Calculated properties

compound	space group	system	observed	functional	remark	result
Sr3Ta2ZrO9	P-3m1	-	-	HSE06	-	lowest zone-center optical phonon frequency (negative if imaginary) 77.47 cm-1
BaZrHf2O7	C2	fixed BaZrTi2O7 cell	-	AM05	-	calculated electronic band gap 4.1 eV
NaLi2LaBi2	P-3m1	-	-	GGA-PBEsol	doubtful: the gap is so narrow that the bands may be inverted	m_e* 0.36 m0
Li2BeSnSe4	I-4	-	-	rev-vdW-DF2	-	m_e* 0.30 m0
Pd2CuIn2	C2/m	on the lattice of Au2CuIn2	-	GGA-PBEsol	-	nearest-neighbor distance averaged over all atoms 2.750 Å; mean Pd-site bond distance (CN = 12) 2.924 Å
NaCuSe	Cmme	(001) in-plane biaxial strain of +2%	-	GGA-PBEsol	-	lattice parameter a 6.984 Å; cell length b 8.710 Å; cell parameter along the c axis 4.779 Å; calculated density 3.782 g/cc; nearest-neighbor distance averaged over all atoms 2.487 Å; minimum first-shell distance around Cu 2.254 Å
C6H4Br2O2Se	Pc	at p = 0.5 GPa	-	rVV10	without LO-TO splitting	top zone-centre optical mode 3059 cm-1
RbLiWO4	P31c	-	-	WC	-	calculated lowest direct band-gap energy E_dir 4.798 eV
CuAg	P21/m	-	-	MACE-MPA-0 (machine-learned potential)	doubtful	VRH shear modulus G 21.90 GPa; Hill Young's modulus E_H 61.35 GPa; Poisson's ratio (Hill) 0.400; aggregate compressional wave velocity V_P 3.739 km/s; transverse elastic wave velocity in the polycrystal 1.524 km/s; θ_D^el 207.8 K
orpiment (As2S3)	P21/c	-2.4% [001] uniaxial strain	unstrained As2S3 (phase not stated): smallest direct gap = 2.8 eV (single crystal, absorption)	HSE06+D3(BJ)	-	calculated lowest direct band-gap energy E_dir 3.003 eV
Ti2P2O9	P21/c	-	Ti2P2O9 (P-1): volume = 14.88 Å³/atom (diffraction)	MACE-MPA-0 (machine-learned potential)	-	V/N 16 Å^3/atom
RuFeCoGa	F-43m	-	-	GGA-PBEsol	-	density of states within about 0.4 eV of the Fermi energy 0.769 states/eV per atom; spin polarization near the Fermi level 24.45 %; maximum site-projected spin moment 2.789 Bohr magnetons